compound	space group	system	theory	remark	top optical phonon [cm⁻¹]	observed
IF3	#36	-	LDA	doubtful; without LO-TO splitting	551	-
GeO2	I41/amd	-	r²SCAN	without LO-TO splitting	832	GeO2 (rutile, P42/mnm): highest zone-centre phonon = 870 cm⁻¹ (single crystal, B2g, Raman)
Sc3Se	#63	-	r²SCAN	without LO-TO splitting	254	-
Ta2WMo	F-43m	-	PBEsol	without LO-TO splitting	220	-
ZnSiN2	I-42d	at 4.5 GPa	PBEsol	without LO-TO splitting	906	-
Pd2W	#71	-	SevenNet-0 (machine-learned potential)	without LO-TO splitting	181	-
tellurobismuthite (Bi2Te3)	-	-1.5% strain applied along the [11-20] axis	GFN1-xTB (tight binding)	without LO-TO splitting	177	unstrained Bi2Te3 (tetradymite, R-3m): highest zone-centre phonon = 134 cm⁻¹ (Raman spectroscopy)
ZnAgAu2Sc2Mg2	#115	-	PET-MAD-S 1.6 (machine-learned potential)	without LO-TO splitting	248	-
NbVGe4	#12	-	r²SCAN	without LO-TO splitting	251	-
Sc3GeTe2	Immm	on the lattice of Sc3SiTe2	HSE06	without LO-TO splitting	254	-
TiSnS2Se2	P-3m1	-	HSE06+D3(BJ)	without LO-TO splitting	357	-
NaNiO2	P21/c	+4.5% shear strain between [100] and [010]	PBEsol	without LO-TO splitting	555	-
In3GaAlN5	R3m	-1.5% biaxial strain in the (10-10) plane	r²SCAN	without LO-TO splitting	802	-
GaMn2B6	#166	-	r²SCAN	without LO-TO splitting	884	-
Zn2Au2La	#139	+0.5% strain applied along the [001] axis	MACE-MPA-0 (machine-learned potential)	without LO-TO splitting	141	-
GaZn2Lu3	#123	-	PET-OMat-S (machine-learned potential)	without LO-TO splitting	137	-
PtSO4	#82	-	PBEsol	without LO-TO splitting	1046	-
BaSeCl	#71	-	SevenNet-0 (machine-learned potential)	without LO-TO splitting	210	-
AuTa	#129	-	r²SCAN	without LO-TO splitting	183	-
Mo2SSeTe2	#160	(0001) in-plane biaxial strain of +2.4%, no out-of-plane cell relaxation	r2SCAN+rVV10	without LO-TO splitting	398	-
Sc2PSe	#123	-	PBEsol	without LO-TO splitting	311	-
AlWNbTi	#99	at a pressure of 5 GPa	PET-MAD-S 1.6 (machine-learned potential)	without LO-TO splitting	320	-
SnMgAs2	#33	-	PBEsol	without LO-TO splitting	285	-
ZnCdMnO3	#164	-	r²SCAN	not the ground state; without LO-TO splitting	502	-
Al2Cu2Ti	#139	-	PBEsol	without LO-TO splitting	334	-
Na2SnH6	Fm-3m	-	PET-OMat-S (machine-learned potential)	without LO-TO splitting	1637	-
BiTeF	#186	-	SevenNet-l3i5+D3(BJ) (machine-learned potential)	without LO-TO splitting	187	-
Ti2YN3	#139	at a pressure of 1.5 GPa	HSE06	without LO-TO splitting	615	-
AgIrLa2	#123	-	HSE06	without LO-TO splitting	151	-
Ag4SiGeS6	#8	-	PBEsol	without LO-TO splitting	549	-
ZnNiPtHf	#216	biaxial ε∥ = +2%, (111) plane	r²SCAN	without LO-TO splitting	184	-
YGaAl2N4	Pmm2	+3.6% uniaxial strain along [010]	HSE06	without LO-TO splitting	736	-